crystal; space group; method; atomic volume [Å^3/atom]; observed
Zr4N3Cl2; P-3m1; LDA; 14.4; -
Pd2As; P-62m; r²SCAN; 15.7; Pd2As (Cmc21): volume = 14.98 Å³/atom (diffraction)
DyPtIn intermetallic; P-62m; r²SCAN; 21.5; volume = 21.29 Å³/atom (diffraction)
Rb2BaPb2UO9; P-3c1; HSE; 15.5; -
SrNb2N4 (strontium niobium nitride); P21/m; HSE; 14.2; -
Sr3ScRhO6; R-3c; r²SCAN; 13.6; -
LiRu7Rh4 intermetallic; P-6m2; r²SCAN; 13.5; -
Sr3LaBi3 intermetallic; Cc; r²SCAN+rVV10; 36.2; -
CsBa5Ta4Nb2O18; P-6m2; r²SCAN; 14.2; -
Li2GeAs2; Fdd2; r²SCAN+rVV10; 20.2; -
LiSr3CeMgCd4As7; R3m; GGA-PBEsol; 24.7; -
HfMnNi4Ga2 intermetallic; R-3m; r²SCAN; 12.9; -
ordered Sc0.25Al0.75N; Pmn21; GGA-PBEsol; 11.3; -
B4AsP3; P-43m; HSE; 12.1; -
Ba3Mo2O8; C2/c; r²SCAN+U; 17.0; -
Ba3Ca4Ru intermetallic; C2/m; r²SCAN; 47.2; -